Calculated properties

K4ZnSb2 (potassium zinc antimonide) (space group R-3m) was studied in HSE06 hybrid DFT, where its CBM effective mass equals 0.24 mₑ. Within DFT (PBEsol), Sc4Zn3Al intermetallic (space group R-3m) is found to have an average volume per atom of 18.2 Å3/atom. Within HSE06 hybrid DFT, Fr2ZnF4 (francium zinc fluoride) (space group I4/mmm) is found to have a CBM effective mass of 0.37 mₑ. CsMg4P3 (cesium magnesium phosphide) (space group P4/mmm) was studied in DFT-LDA (remark: doubtful), where its CBM effective mass equals 0.33 mₑ. Pt5Ag (space group P4/mmm) was studied in PET-OMat-S (machine-learned potential), where its minimum optical phonon frequency ω_min at the Γ point (imaginary modes negative) equals 42.87 cm^-1. Within HSE06 hybrid DFT, ScRuCo2C (space group P4/mmm) (remark: doubtful) is found to have an average volume per atom of 12.1 Å3/atom. Within HSE06 hybrid DFT, La2YAlO6 (space group R-3) is found to have a theoretical min. direct gap of 6.287 eV. hR24-WB3 (space group R-3m) was studied in r2SCAN meta-GGA, where its second-order elastic constant C33 equals 477.5 GPa, its second-order elastic constant C44 equals 276.5 GPa, its Poisson's ratio (Voigt–Reuss–Hill average) equals 0.172, its isotropic aggregate VP equals 8.055 km s⁻¹, its polycrystalline transverse sound velocity equals 5.069 km s⁻¹ and its elastic-constant Debye temperature TD equals 794.0 K. TaAsO5 (space group P4/nmm) was studied in r2SCAN meta-GGA, where its CBM effective mass equals 0.89 mₑ. Li2AcBSe2S2 (space group Fmm2) was studied in DFT (PBEsol), where its average high-frequency dielectric constant equals 6.506 and its isotropically averaged refractive index n(λ → ∞) equals 2.551. HfCu4Au intermetallic (space group F-43m) was studied in DFT (PBEsol), where its ħω_p (directional average) equals 4.405 eV, its ρ0λ averaged over transport directions equals 10.70 10⁻¹⁶ Ω m², its Poisson's ratio (Voigt–Reuss–Hill average) equals 0.307, its isotropic aggregate VP equals 4.666 km s⁻¹, its polycrystalline transverse sound velocity equals 2.462 km s⁻¹ and its elastic-constant Debye temperature TD equals 344.7 K. Gd2Si2O7 (space group C2/m) (+1.5% biaxial strain parallel to (100)) was studied in r2SCAN meta-GGA, where its average volume per atom equals 13.7 Å3/atom. Experimentally, unstrained Gd2Si2O7 (P-1) has a volume of 12.29 Å³/atom (diffraction).